First-principles data

compound	space group	system	functional	remark	highest-frequency Γ mode without LO–TO splitting [cm⁻¹]	lab value
MgIn₂SnAs₄	I4̄2m, #121	+1.5% (001) biaxial strain, out-of-plane dimension fixed	DFT-HSE06	without LO-TO splitting	273	-
Ba₄H₄IBr₃	I4mm, #107	-	PET-MAD-S 1.6 (machine-learned potential)	without LO-TO splitting	902	-
Ir₂ZnGe	Fm3̄m, #225	-	rev-vdW-DF2	without LO-TO splitting	209	-
AsSeBr	P6₃mc, #186	-	PET-OMat-S+D3(BJ) (machine-learned potential)	without LO-TO splitting	264	-
Rh₃Zn₅	Cmmm, #65	-	DFT-PBEsol	without LO-TO splitting	252	-
HfNbInC	P-3m1	-	SevenNet-l3i5 (machine-learned potential)	without LO-TO splitting	542	-
YGaH₆	R3̄m, #166	biaxially strained by +2% in the (0001) plane	HISS	without LO-TO splitting	1722	-
In₂GaP₂As	P3m1, #156	-	DFT-r2SCAN	without LO-TO splitting	337	-
Ag₂CdGeS₄	I4̄, #82	-	DFT-r2SCAN	without LO-TO splitting	366	-
Ba₃Lu₂O₆	I4/mmm, #139	-	MACE-MPA-0 (machine-learned potential)	without LO-TO splitting	537	-
KInS₂	R3m, #160	-	DFT-r2SCAN	without LO-TO splitting	290	-
InAl₄P₅	R3m, #160	-	DFT-r2SCAN	without LO-TO splitting	477	-
PdSnS₄	C2/m, #12	-	rVV10	without LO-TO splitting	313	-
FeCr₂S₄	C2/m, #12	under 12 GPa pressure	DFT-PBEsol	without LO-TO splitting	486	FeCr2S4 (cubic spinel, Fd-3m) at ambient pressure: highest zone-centre phonon 380 cm⁻¹ (single crystal, FIR reflectivity)
Hf₃SiO₈	P4̄3m, #215	-	DFT-r2SCAN	without LO-TO splitting	836	-
In3Al2P3As2	Imm2	-	DFT-r2SCAN	without LO-TO splitting	416	-
Ti₂Ir	I4/mmm, #139	-	DFT-PBEsol	without LO-TO splitting	359	-
Pb₄MgS₅	R3̄m, #166	-	HISS	without LO-TO splitting	296	-
Ca3SeC3	Cmmm	+1.5% uniaxial strain along [010], other dimensions held	vdW-DF-C09	without LO-TO splitting	1649	-
WRhCu₂	P4/mmm, #123	-	DFT-PBEsol	without LO-TO splitting	232	-
Cd₃In₂GaP₃Se₃	Cm, #8	under 3 GPa pressure	HISS+SOC	without LO-TO splitting	386	-
AlLa2Y	P4/mmm	on the lattice of MgLa2Y	HSEsol	without LO-TO splitting	155	-
HgCd₄SeTe₄	R3m, #160	-	SevenNet-l3i5 (machine-learned potential)	without LO-TO splitting	165	-
CsNa₂Bi	Pmmn, #59	-	DFT-r2SCAN	without LO-TO splitting	183	-